PBEsol predicts that Cu5 Sc1 [#191] has a DOS within ~0.4 eV of E_F of 0.583 states/eV per atom, a G_Hill of 54.22 GPa, a Young's modulus E in the Hill approximation of 143.7 GPa, an elastic constant C11 of 204.6 GPa, an elastic constant C12 of 99.95 GPa and an elastic constant C13 of 95.28 GPa. r2SCAN+SOC predicts that N4 Nb2 V1 Zr1 [#44] has a DOS within ~0.2 eV of E_F of 0.413 states/eV per atom. r2SCAN gives the (001) facet of B1 TaC (slab thickness = 11.1 Å) a calculated E_gap of 0.00 eV. HSE06 predicts that trigonal KLiSO4 has a calculated largest E_g near the Fermi energy of 7.191 eV and a calculated ε(lowest unoccupied) − ε(highest occupied) of 7.191 eV. PBEsol gives the (001) surface of Ti5Ru6Al [Immm] (12.9 Å film) a surface energy γ of 2.95 J m-2. r2SCAN gives Bi1 Cl5 Cs2 [#107] a unit-cell edge length a of 7.958 angstrom and a unit cell dimension c of 9.339 angstrom. r2SCAN predicts that the (110) facet of Au2 Mn1 Sn6 [#71] (slab thickness = 11.1 Å) has a nearest-neighbor distance averaged over all atoms of 2.834 angstrom, a distance between the top and bottom atomic planes of the slab of 9.310 angstrom and a minimum interatomic distance of 2.800 angstrom. HSE06+D3(BJ) gives a two-dimensional (2D) nanosheet of ordered HfSe0.5Te1.5 [#6] (2L) (remark: doubtful) an E_vac − E_VBM of 4.98 eV. LDA predicts that a Hf-for-Sc substitution (Hf_Sc) in O8 Sc1 Si2 Ta1 [#82] (substitution level 1/4) has a net μ_spin per cell of 1 μB and a maximum local spin moment of 0.102 μB. HSE06 predicts that the (11-20) facet of C4 Hf2 Si1 Zr1 [#156] (slab thickness = 5.2 Å) has a calculated E_gap of 1.15 eV. SCAN+rVV10 predicts that neutral F in an interstitial position (F_i) in Cd1 Cs2 Mg1 P2 [#115] (pure-element reservoirs, 24-atom supercell) (remark: doubtful: it includes the strain energy of another functional's geometry) has a ΔE_f of -3.69 eV. LDA predicts that Pt substituting for Ge in Mg2GeO4 [Fd-3m] (1 in 8) has a net μ_spin per cell of 1.999 μB and a maximum local spin moment of 1.011 μB. r2SCAN predicts that Nb3V3Mo6Si4 [P1] has a V/N of 14.6 A^3/atom. HSE06 gives the (001) surface of La3Pt2Cu4 [C2/m] (8.0 Å film) a calculated E_gap of 0.00 eV. r2SCAN+SOC gives the (11-20) facet of Pd1 Sc1 Si1 [#187] (slab thickness = 10.6 Å) (remark: doubtful: the cells may differ in a second way, such as a distortion that only some of them made, so their differences needn't come from the stated change) a work function Φ of 4.18 eV. HSE06+D3(BJ) gives a neutral C vacancy (site 4 of 4) in AgC4NH3I [P-1] (60-atom cell) a calculated largest E_g near the Fermi energy of 1.925 eV and a calculated ε(lowest unoccupied) − ε(highest occupied) of 1.925 eV. As measured, undoped AgC4NH3I (P-1) has an optical gap of 2.92 eV (powder, diffuse reflectance).